Simulation summary

formula & symmetry & case & method & remark & result & observed \\
\hline
zinc-blende InP & F-43m & - & the study of doping limits (r2SCAN+rVV10, against HSE06's band edges) & - & p-type pinning level E$_{pin}$ − E$_{VBM}$ -0.44 eV; n-type pinning energy below the CBM -0.85 eV; lesser of the p-type doping limit above E$_{V}$ and the n-type doping limit below E$_{C}$ -0.85 eV & - \\
YScV$_{2}$O$_{8}$ & No. 119 & - & the study of doping limits (r2SCAN, against HSE06's band edges) & - & n-type pinning energy below the CBM -0.16 eV & - \\
Fe5Ga3Ge2 & C2/m & (310) surface & r2SCAN meta-GGA & - & γ$_{surf}$ 0.80 J/m² & - \\
Y2ScIn & Cmcm & - & r2SCAN meta-GGA & - & largest local moment 0.58 Bohr magnetons; μ$_{0M}$ 0.20 T; Fermi-level spin polarization magnitude 67 %; energetic preference for ferromagnetism over the lowest-lying alternative ordering 7 meV per magnetic atom & - \\
barite-type barium chromate & - & - & r2SCAN meta-GGA & - & V/N 15.4 A^3/atom & volume = 15.38 Å³/atom (diffraction) \\
Fe$_{3}$Al$_{4}$(001) slab & No. 139 & - & the study of adsorption in BEEF-vdW (on RPBE's structures) & - & σ$_{BEEF}$-vdW(ΔE$_{ads}$(O)) 0.37 eV; σ$_{BEEF}$-vdW(ΔE$_{ads}$(N)) 0.33 eV; Bayesian error estimate (BEEF-vdW) for the difference in nitrogen and oxygen adsorption energies 0.28 eV & - \\
Na$_{6}$ZnO$_{4}$(11$\bar{2}$0) slab & No. 186 & - & r2SCAN meta-GGA & - & γ$_{surf}$ 0.61 J/m² & - \\
AlSiP$_{3}$ & No. 62 & - & HSE06 hybrid DFT & - & calculated electronic band gap 0.85 eV & - \\
nickel nitride(0001) slab & No. 182 & - & RPBE & - & hydrogen adsorption energy calculated with the RPBE functional -0.76 eV & - \\
Fe$_{9}$Co$_{7}$ & No. 221 & interstitial copper & r2SCAN meta-GGA & - & relaxation volume Ω$_{rel}$ of an interstitial copper atom 20.1 Å³; ΔM$_{tot}$ of the cell on adding one Cu atom -1.14 Bohr magnetons & - \\
LaY5Ag4 & P4/mmm & - & r2SCAN meta-GGA & - & E$_{form}$ -0.24 eV/atom & - \\
wurtzite ZnSe & P63mc & Na on Zn's site & the study of a defect (r2SCAN, against HSE06's band edges, with one trapped carrier's self-interaction removed) & - & E$_{form}$ (mid-gap Fermi level, growth conditions favoring the defect) 0.45 eV & - \\
Zr$_{3}$Al$_{3}$N & No. 227 & - & r2SCAN meta-GGA & - & V/N 16.5 A^3/atom & - \\
Mg$_{2}$Al$_{2}$Te$_{2}$Se$_{3}$ & No. 164 & - & r2SCAN+rVV10 & - & G-modulus 20 GPa; elastic modulus (E) 50 GPa & - \\
Sr$_{15}$Ge$_{17}$O$_{48}$ & No. 107 & spin-restricted & r2SCANh & - & V/N 10.9 A^3/atom & - \\
wolframite-type magnesium tungstate(010) slab & - & - & r2SCAN+rVV10 & - & semi-local DFT electron affinity (EA) 3.50 eV; VBM depth below vacuum (semi-local functional) 7.29 eV & - \\
Zr5AuSb3 & P63/mcm & (10-10) surface & r2SCAN meta-GGA & - & workfunction 4.13 eV & - \\
Sr$_{3}$Ga$_{2}$O$_{6}$ & No. 12 & - & r2SCAN meta-GGA & - & ρ 5.36 g/cc; energy above the lowest-energy combination of other phases 86 meV per atom; atomisation energy per atom 5.11 eV/atom & - \\
Mn$_{3}$Pt$_{7}$ & No. 12 & - & r2SCAN meta-GGA & - & bulk modulus K 211 GPa & - \\
PaMnSi$_{2}$ & No. 63 & - & r2SCAN meta-GGA & - & ρ 8.35 g/cc; energy above the lowest-energy combination of other phases 10 meV per atom; atomisation energy per atom 5.24 eV/atom; Fermi-level density of states 0.84 per eV per atom & - \\
Ca$_{3}$Pt$_{4}$Al$_{7}$(010) slab & No. 71 & - & r2SCAN meta-GGA & - & adsorption energy of intact N$_{2}$ (r²SCAN) -1.49 eV & - \\
La2NI2 & R-3m & - & r2SCAN+rVV10 & the magnetic order is undecided & net spin moment 0.04 μB/atom & - \\
Cu$_{2}$ZnIn$_{2}$S$_{5}$ & No. 8 & neutral vacancy on the copper sublattice & r2SCAN+rVV10 & - & change in total cell magnetization due to one vacancy 0.11 Bohr magnetons & - \\
rubidium aluminate & No. 227 & - & HSE06+D3 & - & calculated electronic band gap 5.21 eV & - \\